First-principles data

crystal & space group & case & theory & remark & result & expt. \\
\hline
ZrRuAg2 & I4/mmm & - & HSE & - & mean atomic volume 17 Å³ per atom & - \\
tetragonal Hg2AgBSe4 & I-4 & - & r²SCAN & - & mean atomic volume 24 Å³ per atom & - \\
monoclinic Bi2In4Ba & C2/m & - & r²SCAN & - & bulk elastic modulus 29 GPa & - \\
monoclinic Zn2CdSeTe2 & P2 & - & optB88-vdW & - & mean atomic volume 27 Å³ per atom & - \\
orthorhombic TiZrHf2O8 & Cmm2 & ε_biax = -2.4% in the (001) plane & r²SCAN & without LO-TO splitting & maximum zone-center phonon frequency (no LO-TO splitting) 846 1/cm & - \\
LuYO3 & P2/m & - & r²SCAN & - & ΔE_f -3.8 eV per atom & - \\
Sr2Mg5Ga3 & Amm2 & - & r2SCAN+D3(BJ) & doubtful: it includes the strain energy of another functional's geometry & ΔE_f -0.3 eV per atom & - \\
monoclinic SnSeTe & C2/m & - & PET-OMat-S (machine-learned potential) & doubtful: it relaxed to a cell whose proportions differ from the given one's by over 8% & ΔE_f -0.2 eV per atom & - \\
rhombohedral In3BPSb3 & R3m & - & GGA-PBEsol & without LO-TO splitting & maximum zone-center phonon frequency (no LO-TO splitting) 529 1/cm & - \\
In4NAs2Bi & I-4 & - & GGA-PBEsol & without LO-TO splitting & maximum zone-center phonon frequency (no LO-TO splitting) 445 1/cm & - \\
tetragonal Ni2YSi2 & I4/mmm & - & rev-vdW-DF2 & - & mean atomic volume 15 Å³ per atom & volume 14.97 Å³/atom (diffraction) \\
monoclinic Ti2In2O7 & C2/m & - & DFT-LDA & doubtful: it includes the strain energy of another functional's geometry & ΔE_f -2.7 eV per atom & - \\
monoclinic Bi2SnIn2 & C2/m & - & rev-vdW-DF2 & - & lowest optical phonon frequency at Γ (imaginary shown as negative) 18.47 1/cm & - \\
tetragonal InRhIrTi & I-4m2 & ε_biax = +0.5% in the (001) plane & GGA-PBEsol & - & near-Fermi-level density of states (DOS, window half-width ≈ 0.2 eV) 0.301 states/eV per atom; average v_F 6.186 10⁵ m/s; E_strained − E_unstrained 0.543 meV/atom; average in-plane stress (σ_xx + σ_yy)/2 (tensile > 0) 1.308 GPa & - \\
tetragonal MgNa2SiS4 & I-42m & - & vdW-DF2 & - & mean atomic volume 22 Å³ per atom & - \\
rhombohedral Ga2In3N5 & R3m & - & r²SCAN & without LO-TO splitting & maximum zone-center phonon frequency (no LO-TO splitting) 704 1/cm & - \\
alpha-Ga2O3 & - & - & GGA-PBEsol & - & ΔE_f -2.0 eV per atom & Ga2O3 (C2/m): formation enthalpy -1080 kJ/mol (298 K) \\
GeSi5C6 & Pmm2 & - & GFN1-xTB (tight binding) & - & calculated direct gap E_g,dir 2.084 eV & - \\
epsilon-Bi2O3 & - & ε_biax = -3% in the (100) plane & DFT-LDA & - & E_strained − E_unstrained 9.418 meV/atom; average in-plane stress (σ_xx + σ_yy)/2 (tensile > 0) -3.022 GPa & - \\
orthorhombic Al2RuY & Cmcm & - & HSE12s & - & calculated band gap 0.0 eV & - \\
monoclinic Cu2Lu2Sr2Se3S3 & Cm & -1.5% uniaxial deformation along [010] & r²SCAN & - & static ε_r 14 & - \\
Al2PAs & R-3m & - & HSE & without LO-TO splitting & maximum zone-center phonon frequency (no LO-TO splitting) 369 1/cm & - \\
TiW3CN3 & P-6m2 & - & HSE & - & near-Fermi-level density of states (DOS, window half-width ≈ 0.2 eV) 0.200 states/eV per atom & - \\
rhombohedral VNb4ZrN6 & R3 & - & GGA-PBEsol & - & near-Fermi-level density of states (DOS, window half-width ≈ 0.4 eV) 0.323 states/eV per atom; G_Hill 193.1 GPa; Young's modulus E in the Hill approximation 483.0 GPa; elastic tensor component C11 579.6 GPa; elastic tensor component C12 213.3 GPa; elastic tensor component C13 169.0 GPa & - \\